First-principles data

hexagonal tungsten mononitride (P-6m2, No. 187) by r²SCAN -> cell volume per atom 10.2 Å³/atom; vs measured: volume = 10.23 Å³/atom (diffraction)
Sn2CoTaO6 (Fm-3m, No. 225) by MACE-MPA-0 (machine-learned potential) -> cell volume per atom 12.7 Å³/atom
beta-disodium disulfide (P6_3/mmc, No. 194), -3% isotropic strain within the (11-20) plane by PBEsol -> cell volume per atom 20.7 Å³/atom; vs measured: unstrained NaS (R-3m): volume = 26.23 Å³/atom (diffraction)
GeSi3O8 (C2, No. 5), -1.6% isotropic strain within the (100) plane by rigid-ion Morse (force field) -> cell volume per atom 14.0 Å³/atom
Ru4Pt (P-3m1, No. 164), -1% isotropic strain within the (0001) plane by r²SCAN -> cell volume per atom 13.8 Å³/atom
SnGe2N4 (Imma, No. 74) by PET-OMAD-S (machine-learned potential) -> cell volume per atom 11.0 Å³/atom
BaSrTiZrO6 (F-43m), -2.4% biaxial strain in the (001) plane by PBE -> cell volume per atom 13.4 Å³/atom
Nb7Co6 (R-3m, No. 166) by RPBE -> cell volume per atom 14.6 Å³/atom
Al2Cu (C2/m) by r²SCAN -> cell volume per atom 14.1 Å³/atom; vs measured: Al2Cu (I4/mcm): volume = 14.96 Å³/atom (diffraction)
MnFePtCo5 (Pmmm, No. 47), uniaxial [010] strain of -1% by PBE -> cell volume per atom 11.9 Å³/atom
Zn2SSe (P-4m2) by vdW-DF2 -> cell volume per atom 23.2 Å³/atom
Ga2AlInO6 (R3, No. 146) by PBEsol -> cell volume per atom 10.2 Å³/atom
NaLuO2 (I4_1/amd, No. 141), +2.25% isotropic strain within the (001) plane by PBE -> cell volume per atom 13.2 Å³/atom
HfNb2N3 (P2/m), at 10 GPa by r²SCAN -> cell volume per atom 10.7 Å³/atom
Co3PbN (Pm-3m, No. 221) by PBE (remark: doubtful) -> cell volume per atom 12.5 Å³/atom
MoRuSe2Te2 (P2/m, No. 10), at 4 gigapascals by PBE -> cell volume per atom 21.0 Å³/atom
GeSi2 (I-4m2), -0.5% biaxial strain in the (001) plane by Tersoff (force field) -> cell volume per atom 20.7 Å³/atom
Sr2HfTiO6 (Fm-3m, No. 225), +2% isotropic strain within the (001) plane by PBEsol -> cell volume per atom 13.2 Å³/atom
HfTi2SiO8 (Pm, No. 6), uniaxial [010] strain of +3% by MACE-MPA-0+D3(BJ) (machine-learned potential) -> cell volume per atom 10.4 Å³/atom
VTi3Si3Ge (Pm, No. 6) by PET-OMAD-S (machine-learned potential) -> cell volume per atom 14.2 Å³/atom
TaNbCN (P3m1) by PET-MAD-S 1.6 (machine-learned potential) -> cell volume per atom 10.9 Å³/atom
Zr3N2O3 (Cmcm, No. 63), +2.4% isotropic strain within the (001) plane by SevenNet-0 (machine-learned potential) -> cell volume per atom 15.2 Å³/atom
monoclinic yttrium(III) oxide by MACE-MPA-0 (machine-learned potential) -> cell volume per atom 14.1 Å³/atom; vs measured: Y2O3 (Ia-3): volume = 14.91 Å³/atom (diffraction)
MgBeZn2S4 (R3m, No. 160) by PBEsol -> cell volume per atom 18.7 Å³/atom